Within DFT-HSE06, rhombohedral NaCuBr₂ (#166) is found to have a computed band gap of 3.05 eV.

Within DFT-PBEsol, tetragonal Ti₂CN (#123) (at 8 GPa) is found to have a computed band gap of 0.00 eV.

monoclinic La₂Ta₂O₉ (#12) was studied in HSE03, where its computed band gap equals 0.00 eV.

HfZrGe2O8 (P2) (on the lattice of HfZrTi2O8) was studied in PBEsol+U, where its computed band gap equals 2.85 eV.

TiMoS5 (Pmn21) (at 1 GPa) was studied in DFT-PBEsol, where its computed band gap equals 0.00 eV.

Within DFT-PBE, tetragonal La₃TiAl₂O₉ (#123) (uniaxial ε_[110] = +2%, ε_⊥ = 0) is found to have a computed band gap of 0.00 eV.

Within DFT (LDA), rhombohedral ordered GaP₀.₅As₀.₅ (#166) is found to have a computed band gap of 0.00 eV. When GaP0.5As0.5 (alloy, F-43m) is measured, the band gap is 2.05 eV.

Within LAK, trigonal MoSnTe₄ (#156) is found to have a computed band gap of 0.00 eV.

trigonal HfV₂TaN₄ (#156) (using the HfTi₂TaN₄ cell parameters) was studied in SCAN, where its computed band gap equals 0.00 eV.

Within DFT-PBE, orthorhombic GeF₂ (#19) is found to have a computed band gap of 4.10 eV.

Within DFT (LDA), orthorhombic Ir₂NiAgAl₄ (#65) is found to have a computed band gap of 0.00 eV.

orthorhombic CdZnGe₄O₁₀ (#38) ((001) in-plane biaxial strain of -2.4%) was studied in DFT-r2SCAN, where its computed band gap equals 1.74 eV.

rhombohedral CoGe (#166) was studied in rev-vdW-DF2, where its computed band gap equals 0.00 eV. When CoGe (P213) is measured, the band gap is 0 eV (metallic, no gap).

Within DFT-HSE06, monoclinic Ge₂Sb₂Te₅ (#8) (uniaxially strained by +3% along [001]) (remark: doubtful: the k-points may have missed a band edge, or a crossing of bands) is found to have a computed band gap of 0.22 eV. Measurements on unstrained Ge2Sb2Te5 (alloy, P-3m1) find an optical gap of 0.57 eV (optical measurement).

Within DFT-r2SCAN, PbSe2O5 (P21/c) is found to have a computed band gap of 3.59 eV.

trigonal HfSn₃S₇Se (#156) was studied in PBE+D3(BJ), where its computed band gap equals 0.44 eV.

Within DFT-PBEsol, monoclinic WGeSi (#8) (uniaxially strained by +2.4% along [100]) is found to have a computed band gap of 0.00 eV.

hexagonal MgZn₂O₃ (#186) was studied in DFT-r2SCAN, where its computed band gap equals 1.87 eV. Experimentally, MgZn2O3 (alloy, P63mc) has a band gap of 3.99 eV (film, optical transmission).

trigonal TiAsCl (#156) ((0001) in-plane biaxial strain of -1%) was studied in PBEsol0, where its computed band gap equals 1.67 eV.

orthorhombic Cd₂ZnF₆ (#71) was studied in GLLB-SC, where its computed band gap equals 6.20 eV.

Within revPBE, Zr3SiO8 (Immm) (on the lattice of Sn3SiO8) is found to have a computed band gap of 2.42 eV.

monoclinic Y₂Sc₂InN₅ (#8) was studied in HSE03, where its computed band gap equals 1.55 eV.

orthorhombic ordered Si₀.₅Ge₀.₅ (#51) (at 1.5 GPa) was studied in DFT-PBE, where its computed band gap equals 0.37 eV. When Si0.5Ge0.5 (alloy, amorphous) is measured, the optical gap is 1.43 eV (film, hydrogenated a-Si,Ge:H, about 50 at.% Ge, magnetron sputtered, Tauc plot).

TiNbO4 (P-4m2) (at 5 GPa) was studied in DFT-PBE, where its computed band gap equals 0.00 eV.

Within RPBE, orthorhombic Pb₂HfTiO₆ (#25) ((001) in-plane biaxial strain of -1%) is found to have a computed band gap of 2.38 eV.

Within HSE06@PBE, HfGe2Si3N8 (Pm) (+1.6% biaxial strain in the (100) plane) is found to have a computed band gap of 4.06 eV.

w-BN (#186) was studied in GW (G0W0 from PBE), where its computed band gap equals 6.70 eV. Measurements on BN (h-BN, P63/mmc) find a band gap of 6.1 eV.

Within DFT-PBE, gamma-Si₃N₄ is found to have a computed band gap of 3.34 eV. In the lab, Si3N4 (Fd-3m) shows a band gap of 4.8 eV (cubic spinel, powder, soft X-ray absorption and emission spectroscopy).

Within PBE+D4, AuLi2AsTe4 (P-42m) is found to have a computed band gap of 0.00 eV.

Within LAK, cubic NaWO₃ is found to have a computed band gap of 0.00 eV.

hexagonal W₅MoN₆ (#187) (at 10 GPa) was studied in DFT-PBE, where its computed band gap equals 0.00 eV.

Within GLLB-SC, rhombohedral BiInGa₂O₆ (#146) is found to have a computed band gap of 3.35 eV.